Mg₂AsTe₂ (P6₃/mmc), P = 6 GPa
functional: PBE
density of states within about 0.2 eV of the Fermi level: 0.604 states/eV per atom

Ga₅N₂As₃ (Imm2), P = 6 GPa
functional: PBEsol
volume: 16 Å³/atom

TiVSi2 (Pmm2)
functional: PBE
volume: 14 Å³/atom

ordered ZnS₀.₅Te₀.₅ (R3m), (0001) biaxial strain, ε = +1.6%
functional: GLLB-SC
calculated smallest direct gap: 0.964 eV

CuGaO₂ (P6₃/mmc), in the CuAlO₂ lattice
functional: PBE
calculated smallest direct gap: 2.193 eV
expt.: unstrained CuGaO2 (Pna21): band gap = 1.47 eV (powder, diffuse reflectance absorption edge)

SnGe3O8 (Immm), +2.4% uniaxial strain along [010], other dimensions held
functional: PET-OMAD-S (machine-learned potential)
energy relative to the unstrained cell: 7.297 meV/atom
uniaxial stress, positive in tension: 9.296 GPa

alpha-Pt₂Si, (110) biaxial strain, ε = +2.4%
functional: LDA+SOC
density of states within about 0.2 eV of the Fermi level: 0.261 states/eV per atom
mean Fermi velocity: 9.676 10⁵ m/s

Zr₂MoN₃ (Immm), P = 12 GPa
functional: r2SCAN
volume: 11 Å³/atom

Na₂TiWO₆ (R3), uniaxial [112̄0] strain of -0.5%
functional: SevenNet-l3i5 (machine-learned potential)
energy relative to the unstrained cell: 0.158 meV/atom
uniaxial stress, positive in tension: -0.879 GPa

Cs₃La₃Si₂Br₄ (Cc)
functional: r2SCAN
volume: 41 Å³/atom

Hf₆BSn₂ (P6̄2m)
functional: PET-OMat-S (machine-learned potential)
lowest optical phonon at the zone centre (negative if imaginary): 75.26 cm⁻¹

CuF2 (Pbca), -0.5% uniaxial strain along [100]
functional: r²SCAN+D3(BJ)
lattice constant a: 4.641 Å
lattice constant b: 5.059 Å
lattice constant c: 5.504 Å
density: 5.219 g/cm³
mean distance to the nearest neighbour: 1.900 Å
shortest distance from F to its first shell of neighbours: 1.900 Å
expt.: unstrained CuF2 (P21/c): density = 4.85 g/cm³

TiSiO₄ (Cmmm)
functional: PET-MAD-S 1.6 (machine-learned potential)
remark: without LO-TO splitting
highest zone-center phonon frequency: 867 cm-1

GaSn11 (Cm), -1.6% biaxial strain in the (001) plane
functional: PBEsol
longest distance from Ga to its first shell of neighbours: 3.398 Å
strain normal to the (001) plane: 1.603 %

ordered RuGe₀.₂₅Si₀.₇₅ (R3)
functional: r2SCAN
volume: 13 Å³/atom

WSSe, 2D slab, +4% uniaxial strain along the shortest lattice vector
functional: GLLB-SC
remark: doubtful
hole mass (harmonic mean over directions): 1.806 m_e